Simulation summary

1. TaCuZn2, (110) film, about 8 Å thick, with Au for the outermost Cu: hybrid DFT (HSE06) mean density of states in a window of roughly ±0.2 eV centred on E_F 0.217 states/eV per atom
2. Ni₂Se₃ [R3̄c, rhombohedral]: DFT (PBEsol) mean density of states in a window of roughly ±0.4 eV centred on E_F 0.586 states/eV per atom
3. AlCuGe [F4̄3m, cubic]: DFT (r2SCAN) length of lattice vector a 5.747 Å, density ρ 5.708 g/cc, nearest-neighbor distance averaged over all atoms 2.489 Å, shortest interatomic distance 2.489 Å
4. AgPd₁₄Sc [P4/mmm, tetragonal], point defect Va_Pd× (site 4 of 5), periodic cell with 32 atoms: hybrid DFT (HSE06) mean density of states in a window of roughly ±0.4 eV centred on E_F 0.754 states/eV per atom
5. BaZn(101̄0) [P6₃/mmc, hexagonal], thickness t = 12.0 Å: DFT (r2SCAN) γ_surf 0.6 J m⁻²
6. ordered HgSe₀.₅Te₀.₅(100) [P4̄m2, tetragonal], thickness t = 20.2 Å: DFT (PBEsol) E_vac − E_F 5.0 eV
7. CuGa₆Pd₅ [Cmmm, orthorhombic]: r²SCAN+D3(BJ) atomic volume 14 Å3/atom
8. InGa4Al2N7 [Cm], neutral N vacancy (site 3 of 7), 42-atom cell: B1WC (remark: doubtful) calculated largest energy gap near the Fermi level 1.270 eV, total spin moment m_s of the cell 0.500 μB, max. atomic spin moment m_s 0.069 μB
9. elpasolite CrF₆NaRb₂, point defect Sr_Rb, site fraction 1/6: DFT (r2SCAN) total spin moment m_s of the cell 10 μB, max. atomic spin moment m_s 2.956 μB
10. Au₂InMg₃(110) [Pmc2₁, orthorhombic], thickness t = 7.9 Å: hybrid DFT (HSE06) calculated bandgap 0.0 eV
11. AlMoPd₆ [P4/mmm, tetragonal], point defect W_Mo, site fraction 1/4: DFT-LDA mean density of states in a window of roughly ±0.4 eV centred on E_F 0.706 states/eV per atom, spin polarization near the Fermi level 5.92 %, total spin moment m_s of the cell 1.27 μB, max. atomic spin moment m_s 0.360 μB
12. B₆P [R3̄m, rhombohedral]: DFT (r2SCAN) (remark: doubtful: it includes the strain energy of another functional's geometry) E_f -0.3 eV per atom [experiment: formation enthalpy = -129.7 kJ/mol (298 K, from white phosphorus; uncertainty up to 25 kcal/mol; assumed Debye temperature used, vapour equilibrium)]
13. S₃SbSc₄ [P6₃/mmc, hexagonal], point defect Va_Sc× (next to 6 S), periodic cell with 48 atoms: DFT (PBEsol) mean density of states in a window of roughly ±0.4 eV centred on E_F 0.488 states/eV per atom
14. chalcopyrite CuGaS₂: SOGGA calculated largest energy gap near the Fermi level 0.810 eV, calculated E_gap (HOMO-LUMO) 0.810 eV [experiment: band gap = 2.5 eV (10 K, free-exciton photoluminescence)]
15. C₂SiW(112̄0) [R3m, rhombohedral], thickness t = 6.2 Å: DFT (PBEsol) γ_surf 2.2 J m⁻²
16. Ga₄Ni₃RuY₂ [P4̄m2, tetragonal], point defect Va_Ni× (4-fold site), 30-site supercell, all Δμ = 0 relative to the elemental phases: hybrid DFT (HSE06) (remark: doubtful: it includes the strain energy of another functional's geometry) formation energy 1.7 eV
17. BiLaY(100) [I4/mmm, tetragonal], thickness t = 8.9 Å: DFT (PBEsol) calculated bandgap 0.0 eV
18. IrMg₂Zn₂ [C2/c, monoclinic]: DFT (r2SCAN) length of lattice vector a 9.695 Å, lattice constant b 4.848 Å, c-axis lattice parameter 7.048 Å, density ρ 7.951 g/cc, nearest-neighbor distance averaged over all atoms 2.648 Å, lattice parameter β (conventional cell) 110.4 °
19. Ti3PdAl2 [Cmmm], (100) surface, 7.6 Å film: SevenNet-0 (machine-learned potential) γ_surf 1.7 J m⁻²
20. As₂NNi₂Sr₂ [C2/m, monoclinic]: r²SCAN+rVV10 calculated bandgap 0.0 eV
21. AlHf₄P [P4/mcc, tetragonal]: PET-OMAD-S (machine-learned potential) single-crystal elastic constant C44 79.98 GPa, Poisson's ratio (Voigt–Reuss–Hill average) 0.258, aggregate compressional wave velocity V_P 4.231 km s⁻¹, polycrystalline transverse sound velocity 2.415 km s⁻¹, θ_D from the mean sound velocity 302.3 K
22. BeAg2I4 [I-42m], (101) surface, 16.7 Å film: HISS ionisation energy 7.1 eV
23. Ag₂Se₃Sn [Fdd2, orthorhombic]: hybrid DFT (HSE06) (remark: doubtful: it includes the strain energy of another functional's geometry) E_f -0.3 eV per atom
24. Mg₃Rh₄Ti [P4/mmm, tetragonal], point defect Cu_Rh, site fraction 1/16: DFT (r2SCAN) energy of substitution 0.9 eV
25. MgS₃Zn₂ [Cmc2₁, orthorhombic], point defect Va_Zn×, 48-site supercell, all Δμ = 0 relative to the elemental phases: MS1 (remark: doubtful: it includes the strain energy of another functional's geometry) formation energy 4.6 eV
26. Cd5S2Se3 [I-4m2]: SCAN+rVV10 calculated bandgap 1.0 eV
27. AsCZr₃ [Cmcm, orthorhombic], point defect Al_As, site fraction 1/6: DFT (r2SCAN) length of lattice vector a 3.516 Å, lattice constant b 11.26 Å, c-axis lattice parameter 8.807 Å, mean distance between the dopant and its 8 nearest neighbours 2.871 Å, atomic volume change ΔΩ/Ω_0 0.792 %
28. Rh5Ge3 [Pbam], (100) surface, 8.1 Å film: DFT (r2SCAN) nearest-neighbor distance averaged over all atoms 2.450 Å, distance between the top and bottom atomic planes of the slab 6.904 Å, shortest interatomic distance 2.414 Å
29. GeO₄V(110) [I4₁md, tetragonal], thickness t = 6.6 Å: LDA+U net magnetization 0.2 μB per atom
30. Cd₆STe₅ [P3m1, trigonal], point defect Ga_Cd (site 4 of 6), site fraction 1/18: PET-OMat-S (machine-learned potential) energy of substitution 0.6 eV
31. Ga₂GeIn₂Lu₃Ni [Amm2, orthorhombic]: DFT (r2SCAN) mean bond length at the In site for 12-fold coordination 3.028 Å
32. InPdSr [P6̄m2, hexagonal], point defect Va_Pd×, periodic cell with 36 atoms: BEEF-vdW mean density of states in a window of roughly ±0.4 eV centred on E_F 0.645 states/eV per atom